1. AsCuMg in P3m1, No. 156, (11-20) slab, 6.2 Å slab: r²SCAN+D3(BJ)-ATM electron affinity χ 4.1 eV
2. scandium(III) sulfide (Sc2S3) in P-3m1, No. 164, ultrathin sheet, layer number N = 1: rMS-RPBEl electron affinity χ 4.7 eV
3. S4SnTe in Pmn21, No. 31, ultrathin sheet, 4 layers thick: r²SCAN+D3(BJ) electron affinity χ 5.1 eV
4. CaSn2O3 in Pnma, sheet, 2 layers: DFT-LDA electron affinity χ 3.3 eV
5. Ba5SnS6 in C2/m, (010) surface, 19.9 Å film: GGA-PBEsol electron affinity χ 1.5 eV
6. CdHg4SeTe4 in Imm2, (010) surface, 6.8 Å film: r²SCAN electron affinity χ 4.4 eV
7. CsTeSe3 in P21/c, (001) surface, 6.5 Å film: r²SCAN electron affinity χ 3.4 eV
8. Ba4I5Sb in C2/m, No. 12, (010) slab, 10.1 Å slab: HSE12 electron affinity χ 2.0 eV
9. IScTe in P3m1, No. 156, ultrathin sheet, 4 layers thick: r²SCAN+D3(BJ) (remark: doubtful) electron affinity χ 3.6 eV
10. Al2AsGaSb2 in I-4m2, No. 119, (100) slab, 8.5 Å slab: HISS electron affinity χ 3.9 eV
11. Ca2MoO5 in C2, No. 5, (100) slab, 12.9 Å slab: r²SCAN electron affinity χ 2.7 eV
12. Sr4PbS5 in I4/m, (110) surface, 20.0 Å film: GGA-PBEsol electron affinity χ 1.7 eV
13. Mg2S2SeZn in Cmc21, No. 36, (100) slab, 17.9 Å slab: HSE electron affinity χ 2.8 eV
14. KO4Rb2Tc in I-4, No. 82, (100) slab, 6.3 Å slab: r²SCAN electron affinity χ 1.8 eV
15. Cd2ZnSeTe2 in Cmc21, (010) surface, 3.8 Å film: r²SCAN electron affinity χ 3.4 eV
16. ordered Sr0.5Ca0.5Te2 in P4/nbm, No. 125, (100) slab, 10.3 Å slab: sX-LDA electron affinity χ 4.0 eV
17. F6RaRh in R-3m, No. 166, (11-20) slab, 3.8 Å slab: GGA-PBEsol electron affinity χ 6.5 eV
18. iron carbodiimide (FeCN2) in P63/mmc, No. 194, (11-20) slab, 4.6 Å slab: HSE (remark: not the ground state; doubtful) electron affinity χ 3.2 eV
19. Cd4ZnS4Te in R3m, (11-20) surface, 4.1 Å film: r²SCAN electron affinity χ 3.5 eV
20. Br2SeSr2 in R-3m, No. 166, ultrathin sheet, layer number N = 1: rVV10 electron affinity χ 3.4 eV
21. BaMgS2 in Pnma, (001) surface, 13.8 Å film: r²SCAN+rVV10 (remark: doubtful: the cell's symmetry or starting geometry may have kept it from a lower structure) electron affinity χ 3.3 eV
22. rock-salt PbTe in Fm-3m, (110) surface, 13.7 Å film: DFT-LDA electron affinity χ 4.3 eV; vs measured: PbTe (Fm-3m): electron affinity = 4.6 eV (photoemission)
23. F8Zn2Zr in C2/m, No. 12, (001) slab, 4.3 Å slab: WC electron affinity χ 3.1 eV
24. As2Cu2U in P-3m1, No. 164, (11-20) slab, 4.0 Å slab: HSE12s (remark: doubtful) electron affinity χ 3.3 eV
25. 4H-germanium, (10-11) slab, 4.2 Å film with H-terminated surfaces: r²SCAN electron affinity χ 3.1 eV
26. ordered Ge0.75Si0.25 in Pmc21, No. 26, (010) slab, 13.7 Å film with H-terminated surfaces: rMS-RPBEl electron affinity χ 3.4 eV
27. tin selenide (SnSe), (110) slab, ~8 Å thick, outermost Se replaced by S: GGA-PBEsol electron affinity χ 3.9 eV
28. ordered BiOCl0.5Br0.5, ultrathin sheet, biaxially strained in-plane by -2%: MS2 electron affinity χ 4.4 eV
29. Se3Ta2 in P21/m, No. 11, (110) slab, 11.9 Å slab: r²SCAN electron affinity χ 3.4 eV
30. CsIrS2 in P63/mmc, No. 194, (11-20) slab, 7.5 Å slab: r²SCAN electron affinity χ 2.2 eV
31. In5AlAs6 in P31m, (10-10) surface, 19.1 Å film: r²SCAN electron affinity χ 4.2 eV
32. Sn2PtS5Se in Cm, sheet, 2 layers: revTPSS (remark: doubtful) electron affinity χ 4.7 eV